PBEsol run on ordered W0.5Mo0.5Pt2 in P4/mmm finished: volume per atom = 15.0 Å³/atom
rMS-RPBEl run on CaMg2Zn3 in P4/mmm finished: calculated bandgap energy = 0.00 eV
PET-OMat-S (machine-learned potential) run on rock-salt scandium monophosphide finished: volume per atom = 18.8 Å³/atom; vs expt.: volume = 18.74 Å³/atom (diffraction)
PBEsol run on ordered Sc0.5Ga0.5N in Cm, [010] axis strained uniaxially by +2% finished: strain energy per atom = 2.766 meV/atom, uniaxial stress σ (positive in tension) = 3.538 GPa
MACE-MPA-0 (machine-learned potential) run on SnHg3ZnS5 in R3m finished: volume per atom = 26.8 Å³/atom
MACE-MPA-0 (machine-learned potential) run on AuLiCuPSe4 in I-4 finished: maximum phonon frequency at Γ (simulation cell) = 304.2 cm-1
LDA run on Sn5SSe2Te2 in R3m finished: minimum optical phonon frequency ω_min at the Γ point (imaginary modes negative) = -32.51 cm-1
r2SCAN run on CoSnPb in Ima2 finished: average DOS within approximately ±0.4 eV of the Fermi level = 0.654 states/eV per atom, maximum phonon frequency at Γ (simulation cell) = 186.5 cm-1
LAK run on Sc3PdGa3Ge2 in P-62m finished: E_form = -0.68 eV atom⁻¹
PET-OMAD-S (machine-learned potential) run on Mg3Hf4Zr2N3 in P-1 finished: E_form = -0.98 eV atom⁻¹
PET-OMAD-S+D3(BJ) (machine-learned potential) run on ordered Ga0.25Al0.75N in P-43m, (111) plane strained biaxially by +1.5%, remaining dimensions unchanged finished: strain energy per atom = 7.242 meV/atom, mean in-plane stress (negative in compression) = 7.107 GPa
r²SCAN+D3(BJ) run on Hf2SnSTe3Se2 in P1 finished: B0 = 21 GPa
r2SCAN run on gallium mononitride, (10-10)-plane biaxial strain: -1% finished: strain energy per atom = 2.978 meV/atom, mean in-plane stress (negative in compression) = -4.035 GPa
PBEsol run on AgSi in Immm finished: average DOS within approximately ±0.2 eV of the Fermi level = 0.306 states/eV per atom, ⟨vF⟩ = 7.081 10⁵ m/s
rev-vdW-DF2 run on diyttrium triselenide in R-3m finished: E_form = -1.88 eV atom⁻¹
r2SCAN run on Hf2InS in R3m, same cell size and shape as Ti2InS finished: basal-plane ρλ = 12.17 10⁻¹⁶ Ω m², out-of-plane (c-axis) ρλ product = 45.81 10⁻¹⁶ Ω m²